Computed values

Crystal	Symmetry	Case	Method	Remark	Result	lab value
FeCr2S4	C2/m	(001) surface, 15.3 Å film	HSEsol	-	largest single-site spin moment (m<sub>max</sub>) 3.324 μB	-
σ-Ni2P2O7	P21/c	-	DFT (r2SCAN)	not the ground state	largest single-site spin moment (m<sub>max</sub>) 1.730 μB	-
Na2Ga2GeSe6	Fdd2	In substituting for Ge, 1 in 4	HLE16	-	largest single-site spin moment (m<sub>max</sub>) 0.131 μB	-
AgFeI4	I-4	-	DFT (r2SCAN)	not the ground state	largest single-site spin moment (m<sub>max</sub>) 3.703 μB	-
(0 0 1) monoclinic silver nickelate surface	C2/c	5.0 Å slab	HSE12	-	largest single-site spin moment (m<sub>max</sub>) 1.033 μB	-
monoclinic Ti<sub>2</sub>MnSeS<sub>5</sub>	Cm	-	DFT (r2SCAN)	-	largest single-site spin moment (m<sub>max</sub>) 3.094 μB	-
orthorhombic CoFeNiO<sub>4</sub> (cobalt iron nickel oxide)	Imma	V<sub>O</sub>[0] defect (next to 2 Co, 1 Fe and 1 Ni), periodic cell with 28 atoms	DFT (r2SCAN)	-	largest single-site spin moment (m<sub>max</sub>) 3.778 μB	-
ZnMoO4	P2/c	Ge substituting for O (2-fold site), 12.5% Ge	r2SCAN+D3(BJ)	doubtful: differences from other cells or methods may come from unequal k-meshes, smearings or other settings	largest single-site spin moment (m<sub>max</sub>) 1.024 μB	-
tetragonal VNbO<sub>4</sub> (vanadium niobium oxide)	I4<sub>1</sub>/a	(0 0 1)-oriented surface, 12.6 Å slab	HISS	-	largest single-site spin moment (m<sub>max</sub>) 1.671 μB	-
trigonal SrNi<sub>2</sub>F<sub>6</sub> (strontium nickel fluoride)	P-31m	(11-20)-oriented surface, 10.4 Å slab	r2SCAN+rVV10	-	largest single-site spin moment (m<sub>max</sub>) 1.757 μB	-
delafossite copper gallium oxide	-	Cr<sub>Cu</sub> defect, 14.3% Cr doping	DFT (r2SCAN)	doubtful	largest single-site spin moment (m<sub>max</sub>) 3.379 μB	-
(0 0 1) tetragonal gadolinium niobate surface	-	8.3 Å slab	DFT-PBEsol	-	largest single-site spin moment (m<sub>max</sub>) 6.872 μB	-
Ta2VO6	C2/m	(010) surface, 3.7 Å film	DFT-PBEsol	-	largest single-site spin moment (m<sub>max</sub>) 1.746 μB	-
AcOH	R-3m	N substituting for O, 1 in 8	r2SCAN+rVV10	doubtful: the run may have ended in a false, metastable or unconverged electronic or spin state	largest single-site spin moment (m<sub>max</sub>) 0.710 μB	-
hexagonal nickel dichloride	P6<sub>3</sub>mc	-	DFT (LDA)	-	largest single-site spin moment (m<sub>max</sub>) 1.407 μB; orientationally averaged effective hole mass (harmonic average) 1.141 m0	NiCl2 (R-3m): ordered moment = 2.11 μB (for Ni)
monoclinic MnPSe<sub>4</sub>	C2/m	-	hybrid DFT (HSE06)	-	largest single-site spin moment (m<sub>max</sub>) 3.570 μB	-
hexagonal barium nickelate	P6<sub>3</sub>mc	P<sub>Ni</sub> defect, 16.7% P doping	PBEsol+U	doubtful: the cell may not be fully relaxed	largest single-site spin moment (m<sub>max</sub>) 0.874 μB	-
monoclinic ordered Mg<sub>0.2</sub>Cd<sub>0.8</sub>S	Cm	P<sub>S</sub> defect (site 2 of 5), 1 out of 15	LAK	-	largest single-site spin moment (m<sub>max</sub>) 0.309 μB	-
ZnAl2O4 spinel	Fd-3m	Cu substituting for Zn, 1 in 8	r2SCAN+D3(BJ)-ATM	doubtful: the run may have ended in a false, metastable or unconverged electronic or spin state	largest single-site spin moment (m<sub>max</sub>) 0.668 μB	-
(1 0 0) PbFCl-type NdSF surface	-	9.7 Å slab	DFT (r2SCAN)	-	largest single-site spin moment (m<sub>max</sub>) 3.004 μB	-
VWS3Te	P3m1, #156	substitutional P impurity at the S site (P_S) (site 5 of 6), 1 out of 18	HSE06+D3(BJ)	-	largest single-site spin moment (m<sub>max</sub>) 1.193 μB	-
monoclinic LaNiO<sub>3</sub> (lanthanum nickel oxide)	C2/c	-	DFT-PBEsol	doubtful	largest single-site spin moment (m<sub>max</sub>) 0.000 μB	-
triclinic TlMo<sub>2</sub>O<sub>2</sub>Cl<sub>7</sub>	P-1	-	DFT (r2SCAN)	-	largest single-site spin moment (m<sub>max</sub>) 0.868 μB	-
triclinic K<sub>2</sub>MnHgCl<sub>6</sub> (potassium manganese mercury chloride)	P-1	-	DFT (r2SCAN)	not the ground state	largest single-site spin moment (m<sub>max</sub>) 4.519 μB	-